DFT results

According to r²SCAN+rVV10, La4Bi2O in I4/mmm, No. 139 has a degree of elongation of the equilibrium particle shape of 1, a flatness of the equilibrium crystal habit of 1.37, a surface energy weighted by Wulff facet area fractions of 0.73 J m⁻², an energy of formation for a particle 5 nanometres in size of -1.430 eV atom⁻¹ and an area fraction of {001} facets in the Wulff shape of 34.1 %. According to r²SCAN, TaS5 in P21/m, No. 11 has a magnetization M of 0.00 μB/atom. According to G0W0@r²SCAN, HgC4N2H14Cl4 in P21/c has a bandgap calculated with G0W0 of 4.44 eV. At the r²SCAN level, the Hf2ZrC2(01-15) surface in R-3m, No. 166 shows a WF of 3.70 eV. According to r²SCAN, the Sc5SnS4(101) surface in C2/m, No. 12 has an adsorption energy of intact NH3 (r²SCAN) of -0.98 eV. At the HSE level, GdBiBr6 in C2, No. 5 shows a calculated band-gap energy of 4.36 eV. According to r²SCANh, Ca8Ge7VO24 in P-1, No. 2 has a heat of formation of -2.56 eV atom⁻¹. According to HSE, Cu3FeS4 in P3m1 has a heat of formation of -0.39 eV atom⁻¹. According to r²SCAN+U, a neutral vacancy on the O sublattice in Ni5O6 in C2/m, No. 12 has a vacancy-induced Δμ_tot of -1.03 μB. According to r²SCAN+rVV10, Ba3HgIn in Pmc21, No. 26 (remark: the magnetic order is undecided) has a magnetization M of 0.02 μB/atom. According to r²SCAN+rVV10, KTlS in P21/m has a magnetization M of 0.00 μB/atom. At the r²SCAN level, Ta5Si3N in P63/mcm, No. 193 shows a calculated band-gap energy of 0.00 eV. According to HSE, Ba3GeO5 in I4/mcm, No. 140 has a calculated lowest direct bandgap of 4.58 eV, a D_calc of 6.02 g/cc and a ΔE vs. competing phases of 6 meV per atom. In the lab, Ba3GeO5 (tetragonal) shows a density of 5.79 g/cm³. According to r²SCAN, MgZr3N4 in I4/mmm, No. 139 has a magnetization M of 0.00 μB/atom. According to r²SCAN, the La5Al9(01-18) surface in R-3m, No. 166 has a WF of 2.88 eV. At the r²SCAN level, the Hf2Zn(116) surface in I4/mmm, No. 139 shows a WF of 3.57 eV. According to r²SCAN, Co8Al in I4/mmm has a maximum local magnetic moment of 1.84 μB, a μ_0M_s of 1.61 T, an unsigned degree of spin polarisation at E_F of 50 % and a ferromagnetic stabilization energy relative to the lowest competing magnetic order of 187 meV per magnetic atom. At the r²SCAN level, interstitial O in Zn4TeSe3 in R3m, No. 160 shows an O–host binding energy for a single guest atom of 0.29 eV, a ΔV_rel(O_i) of 12.2 Å³ and a change in total magnetic moment of the cell on adding one O atom of 0.00 μB. According to HSE, Ag16SnGe7O24 in P1 has a calculated band-gap energy of 1.40 eV. At the r²SCAN+rVV10 level, V-phase Sc2AlSi2 (no spin) shows a heat of formation of -0.76 eV atom⁻¹. According to r²SCAN, Fe5Si3 in P63/mcm has a degree of elongation of the equilibrium particle shape of 1, a flatness of the equilibrium crystal habit of 1.2, a percentage area of the main crystallographic form in the equilibrium habit of 37 %, a surface energy weighted by Wulff facet area fractions of 1.96 J m⁻², an energy of formation for a particle 5 nanometres in size of -0.065 eV atom⁻¹ and a Wulff crystal sphericity of 0.96. At the r²SCAN level, DyNiSn in Pnma, No. 62 shows an average volume per atom of 20.1 Å³/atom. As measured, DyNiSn (Pnma) has a volume of 20.26 Å³/atom (diffraction). According to r²SCAN+rVV10, Tl2CdSnS4 in I-42m, No. 121 has a heat of formation of -0.58 eV atom⁻¹. At the HSE level, La2(CN2)3 in R-3c, No. 167 shows a calculated lowest direct bandgap of 5.00 eV.